DFT results

rhombohedral Fe$_2$Pd$_2$Al (#166) (fixed Fe$_2$Co$_2$Al cell) was studied in HISS, where its calculated E$_{gap}$ equals 0.0 eV.
Within HSE06, CsCl-type RhAl (+2% strain along [110], no Poisson relaxation) is found to have a calculated E$_{gap}$ of 0.0 eV.
Within sX-LDA, anatase TiO2 (I41/amd) is found to have a calculated E$_{gap}$ of 3.7 eV. In the lab, it shows a band gap of 3.21 eV (anatase, powder, UV-vis diffuse reflectance).
monoclinic In$_2$AlGaS$_4$ (#8) was studied in DD-r2SCANH, where its calculated E$_{gap}$ equals 1.8 eV.
Within SCC-DFTB (tight binding), lonsdaleite Si ((11-20) biaxial strain, ε = +1%) is found to have a calculated E$_{gap}$ of 1.0 eV. Experiment gives unstrained Si (4-layer polytype, P63/mmc) a band gap of 1.2 eV (optical transmission).
Within evGW0@r2SCAN, monoclinic SrTiF$_5$ (#15) (external pressure of 3 GPa) is found to have a calculated E$_{gap}$ of 5.3 eV.
Within PBEsol, orthorhombic Sn$_4$SiGe$_5$ (#44) ((010) biaxial strain, ε = -3%) is found to have a calculated E$_{gap}$ of 0.0 eV.
Within DD-RSH-CAM, tetragonal Rb$_2$MgH$_4$ (#139) is found to have a calculated E$_{gap}$ of 5.7 eV.
chalcopyrite BeSnP$_2$ was studied in HSE06, where its calculated E$_{gap}$ equals 1.7 eV.
Within LDA, cubic AlPt (#221) (fixed ScPt cell) is found to have a calculated E$_{gap}$ of 0.0 eV. Experiment gives unstrained AlPt (P213) a band gap of 0 eV (a metal, no gap).
Within r2SCAN, rhombohedral KNbO$_3$ (#160) (+1.5% shear, axes [11-20] and [1-100]) is found to have a calculated E$_{gap}$ of 2.7 eV.
monoclinic SrGe$_4$O$_9$ (#5) was studied in HISS, where its calculated E$_{gap}$ equals 6.3 eV.
Within WC, orthorhombic CaZn$_4$Se$_4$Te (#44) is found to have a calculated E$_{gap}$ of 1.1 eV.
tetragonal PbSi$_6$C$_7$ (#119) was studied in HSE06, where its calculated E$_{gap}$ equals 1.5 eV.
hexagonal Ni$_2$InSn (#194) was studied in BEEF-vdW, where its calculated E$_{gap}$ equals 0.0 eV.
monoclinic Ba$_2$CaSnSe$_4$ (#10) was studied in TPSS, where its calculated E$_{gap}$ equals 1.6 eV.